First-principles data

Crystal, Symmetry, Case, Functional, Remark, Result, observed
europium telluride, "I4/mmm, tetragonal", "ytterbium at the europium position (Yb_Eu), doped with 25% ytterbium and biaxially strained by -2% in the (001) plane", GGA-PBE, -, lattice parameter a 4.517 Å; lattice parameter c 6.493 Å; average of the 6 shortest interatomic distances from the doping site 3.196 Å; ΔV_atom/V_atom -0.638 %, -
AlBNSb, "P-6m2, hexagonal", -, PBE+D3(BJ), -, volume per atom 16.0 A^3/atom, -
Hf3C2N (001), "I4/mmm, tetragonal", 13.7 Å thick film, LDA (VWN), doubtful: it includes the strain energy of another functional's geometry, surface energy 2.15 J/m2, -
alpha-PbO2-type tin dioxide (001), "Pbcn, orthorhombic", 10.5 Å thick film, HSE06@PBE, -, calculated E_gap 2.14 eV, "SnO2 (Pbcn): band gap 3.74 eV (film, optical transmission)"